Calculated properties

B3LYP gives CdCl2-type cobaltous chloride (R-3m) (-0.8% uniaxial strain parallel to [11-20]) a calculated band-gap energy of 3.93 eV. In the lab, unstrained CoCl2 (R-3m) shows an optical gap of 3.35 eV (single crystal, charge-transfer absorption edge).
PBE+D3(BJ) predicts that InTe (P63/mmc) has a calculated band-gap energy of 0.21 eV. As measured, InTe (P63/mmc) has a band gap of 2.1 eV (film, 1 layer, scanning tunnelling spectroscopy).
PBEsol predicts that Zr3NbO8 (Pmm2) has a calculated band-gap energy of 0.00 eV.
HSE06@PBE predicts that Sn3GeSi2N8 (Pm) (+3% (001) biaxial strain, out-of-plane dimension fixed) has a calculated band-gap energy of 2.26 eV.
GW (G0W0@PBEsol) gives Al4TeSe2S (P3m1) a calculated band-gap energy of 1.33 eV.
SCAN predicts that Y3ScSi6N8O6 (Cm) has a calculated band-gap energy of 3.05 eV.
r2SCAN+rVV10 gives orthorhombic tungsten(IV) telluride a calculated band-gap energy of 0.00 eV. In experiments on WTe2 (6-layer polytype, Pmn21), the band gap is 0.03 eV (film, doped, 2 layers, 10 K, ARPES).
PBE gives Ti2AlN MAX phase (-2.4% (0001) biaxial strain, out-of-plane dimension fixed) a calculated band-gap energy of 0.00 eV. As measured, unstrained Ti2AlN (MAX phase, P63/mmc) has a band gap of 0 eV (a metal, no gap).
PBEsol predicts that wurtzite boron monoarsenide (P63mc) (under biaxial strain of +1.2% in the (0001) plane) has a calculated band-gap energy of 0.96 eV. As measured, unstrained BAs (cubic (zinc blende), F-43m) has a band gap of 1.82 eV (single crystal, 300 K, UV-visible absorption).
PBE gives YInAl2N4 (P2/m) a calculated band-gap energy of 1.48 eV.
PBEsol predicts that ordered Ba0.5Sr0.5F2 (P4/mmm) (+2% (100) biaxial strain, out-of-plane dimension fixed) has a calculated band-gap energy of 6.15 eV.
HSE03 predicts that lanthanum orthoniobate (LaNbO4) (P21) has a calculated band-gap energy of 4.56 eV. In experiments on LaNbO4 (monoclinic fergusonite, C2/c), the band gap is 4.35 eV (powder, UV-vis diffuse reflectance).
LDA gives LuY (P-6m2) a calculated band-gap energy of 0.00 eV.
PBE gives Sr2TiPbO6 (P4/mmm) a calculated band-gap energy of 0.22 eV.
HSEsol gives Li2HfWO6 (R3) (lattice fixed to that of Li2TiWO6) a calculated band-gap energy of 4.51 eV.
HSE06@PBE gives InGaAl2O6 (Cm) (+3% (010) biaxial strain, out-of-plane dimension fixed) a calculated band-gap energy of 4.01 eV.
PBEsol gives Mg3ZnSn2O8 (R-3m) a calculated band-gap energy of 1.27 eV.
HSE06@PBE predicts that NaHP2O6 (R32) has a calculated band-gap energy of 3.67 eV.
PBEsol+D3(BJ) predicts that ordered AlAs0.5Sb0.5 (R3m) (+2% (11-20) biaxial strain, out-of-plane dimension fixed) has a calculated band-gap energy of 0.35 eV.
HSE06@PBE gives B2S2Te (I41md) (pressurized to 3 GPa) a calculated band-gap energy of 2.71 eV.
GLLB-SC predicts that ZrSiC2 (P63mc) (+2% biaxial strain in the (0001) plane) has a calculated band-gap energy of 1.98 eV.
HSE06 predicts that Pb6SnS7 (R-3) (-2% uniaxial strain parallel to [11-20]) has a calculated band-gap energy of 0.31 eV.
LDA gives ordered MoS1.5Te0.5 (P3m1) a calculated band-gap energy of 0.31 eV.
MS2 predicts that InPbSi (P63/mmc) has a calculated band-gap energy of 0.00 eV.
revPBE predicts that MgZnS2 (P3m1) has a calculated band-gap energy of 2.50 eV.
HSE06@PBE predicts that Zn2GeSiN4 (P21) (under biaxial strain of +4.5% in the (100) plane) has a calculated band-gap energy of 3.13 eV.
GLLB-SC predicts that pyrochlore cadmium pyrotantalate has a calculated band-gap energy of 4.15 eV. In the lab, Cd2Ta2O7 (Fd-3m) shows a band gap of 3.35 eV.
HSE06@PBE gives WMoS3Se (P3m1) (under biaxial strain of -0.5% in the (0001) plane) a calculated band-gap energy of 1.22 eV.
HSE06@PBE predicts that HfZrS3Se (P3m1) has a calculated band-gap energy of 1.24 eV.
PBE predicts that B1-molybdenum mononitride (Fm-3m) has a calculated band-gap energy of 0.00 eV. Experimentally, it has a band gap of 0 eV (B1, a metal, no gap).
r2SCAN+D3(BJ)-ATM predicts that ordered InP0.25As0.75 (Cmm2) has a calculated band-gap energy of 0.37 eV.
HSE06@PBE predicts that LaTa3O9 (C2/m) (+1.6% uniaxial strain parallel to [001]) has a calculated band-gap energy of 4.17 eV. In the lab, unstrained LaTa3O9 (perovskite) shows a band gap of 3.87 eV.